Calculated properties

CdIn2ZnF6 [P4/mmm] (at p = 3 GPa) was studied in r²SCAN, where its volume equals 15.1 Å³/atom.
Pt2NbSSe5 [P3m1] was studied in r2SCAN+D3(BJ), where its volume equals 21.5 Å³/atom.
Within PBEsol, Zn3Mg5La2 [C2] is found to have a volume of 23.5 Å³/atom.
Within LDA, Al3Ga5NSb7 [Pmm2] is found to have a volume of 25.5 Å³/atom.
TaGeW2Si2 [Amm2] was studied in HSEsol, where its volume equals 14.7 Å³/atom.
In experiments on unstrained ZnS (4-layer polytype, P63mc), the volume is 19.81 Å³/atom (diffraction). 4H-ZnS (uniaxial strain ∥ [0001]: -1%) was studied in Stillinger-Weber (force field), where its volume equals 19.7 Å³/atom.
Within MACE-MPA-0 (machine-learned potential), Co6SiSb [P4/mmm] is found to have a volume of 11.7 Å³/atom.
Fe7InCN [P42/mmc] was studied in MACE-MPA-0 (machine-learned potential), where its volume equals 11.2 Å³/atom.
Within PET-OMat-S (machine-learned potential), Ge3Si7 [Cm] is found to have a volume of 21.3 Å³/atom.
Experiment gives unstrained Np (Pnma) a volume of 19.22 Å³/atom (diffraction). Np [P4/nmm] (biaxially strained by +3.6% in the (001) plane) was studied in SOGGA11, where its volume equals 16.9 Å³/atom.
In the lab, Cl (Cmce) shows a volume of 28.86 Å³/atom (113 K, diffraction). Cl [Fmmm] was studied in r2SCAN+D3(BJ), where its volume equals 28.9 Å³/atom.
CuCoRhTa [F-43m] was studied in PBEsol, where its volume equals 13.1 Å³/atom.